Task: estimate the HSE06 result for LiAlC in F$\bar{4}$3m, no. 216.
Answer: calculated min. direct gap 4.42 eV, density ρ 2.63 g cm⁻³ and E$_{compound}$ − E$_{competing}$ phases -19 meV/atom

Q: What does HSE06 give for K$_4$HfSe$_4$ in I$\bar{4}$2m, no. 121?
A: The calculated min. direct gap is 3.46 eV and the density ρ is 2.43 g cm⁻³.

Q: What does HSE06+D3 give for BiAlO3 in R3m?
A: The calculated min. direct gap is 4.11 eV, the calculated band gap including spin-orbit coupling is 3.75 eV, the density ρ is 8.74 g cm⁻³ and the E$_{compound}$ − E$_{competing}$ phases is 20 meV/atom.
When BiAlO3 (perovskite, R3c) is measured, the density is 8.201 g/cm³ (from unit-cell volume).

Q: What does HSE06 give for Rb2ZnSiS4 in C2?
A: The calculated min. direct gap is 4.51 eV.

Q: What does r2SCAN+U give for CoSi(BO3)2 in R-3?
A: The calculated min. direct gap is 3.86 eV.

Q: What does HSE06 give for Na2FeSiSe4 in I-4?
A: The calculated min. direct gap is 3.03 eV.

Q: What does HSE06 give for Ba$_2$MgF$_6$ in I4/mmm, no. 139?
A: The calculated min. direct gap is 9.03 eV.

Task: estimate the PBE result for BaPtF$_6$ (barium hexafluoridoplatinate(IV)) in R$\bar{3}$, no. 148.
Answer: calculated min. direct gap 2.57 eV

Q: What does HSE06+D3 give for TlAgI$_2$ in I4/mcm, no. 140?
A: The calculated min. direct gap is 1.86 eV, the calculated band gap including spin-orbit coupling is 1.56 eV, the density ρ is 7.43 g cm⁻³ and the E$_{compound}$ − E$_{competing}$ phases is -8 meV/atom.

Task: estimate the PBE result for RbLiBeCl$_4$ in Ama2, no. 40.
Answer: calculated min. direct gap 5.72 eV

Q: What does HSE06 give for KGeTaS$_5$ in P$\bar{1}$, no. 2?
A: The calculated min. direct gap is 1.55 eV.

Q: What does HSE06 give for Cs$_4$ThO$_4$ in C2/m, no. 12?
A: The calculated min. direct gap is 3.42 eV and the calculated band gap including spin-orbit coupling is 3.00 eV.

Task: estimate the HSE06 result for Li$_4$SnS$_4$ (lithium orthothiostannate) in I4$_1$/amd, no. 141.
Answer: calculated min. direct gap 2.60 eV
As measured, Li4SnS4 (orthorhombic, Pnma) has a band gap of 3.54 eV.

Task: estimate the r2SCAN+rVV10 result for K2FeGaO4 in P1.
Answer: calculated min. direct gap 2.83 eV

Task: estimate the HSE06 result for B-type Sc2O3 in C2/m.
Answer: calculated min. direct gap 5.55 eV, density ρ 4.15 g cm⁻³ and E$_{compound}$ − E$_{competing}$ phases 80 meV/atom
When it is measured, the density is 4.163 g/cm³ (monoclinic). When Sc2O3 (Ia-3) is measured, the band gap is 6.0 eV (approximate).

Q: What does HSE06 give for Na$_2$MoO$_4$ (disodium molybdate) in I$\bar{4}$2d, no. 122?
A: The calculated min. direct gap is 5.96 eV.
When Na2MoO4 (Fd-3m) is measured, the optical gap is 4.57 eV (absorption edge from [F(R)hv]^2 plot, UV-Vis diffuse reflectance).

Q: What does PBE give for CdMn2O4 in I41/a?
A: The calculated min. direct gap is 1.19 eV.

Task: estimate the r²SCAN result for CrThS$_3$ in Pnma, no. 62.
Answer: calculated min. direct gap 0.67 eV

Q: What does HSE06 give for Tl3BO3 in P63/m?
A: The calculated min. direct gap is 2.24 eV.

Task: estimate the HSE06 result for RbCu2Br3 in Cmcm.
Answer: calculated min. direct gap 3.41 eV

Task: estimate the HSE06 result for AgI (silver monoiodide) in P4$_2$/ncm, no. 138.
Answer: calculated min. direct gap 3.11 eV
When AgI (P63mc) is measured, the band gap is 2.8 eV.

Q: What does HSE06 give for Sr$_2$ZrTiSe$_6$ in P2$_1$/m, no. 11?
A: The calculated min. direct gap is 0.48 eV.

Task: estimate the HSE06 result for Ca$_2$Zn$_2$TiN$_4$ in R$\bar{3}$m, no. 166.
Answer: calculated min. direct gap 2.03 eV

Task: estimate the HSE06 result for BaMn$_2$Sb$_2$ in I4/mmm, no. 139.
Answer: calculated min. direct gap 1.16 eV
Experimentally, it has a band gap of 0.41 eV (tetragonal ThCr2Si2-type, four-probe electrical resistivity).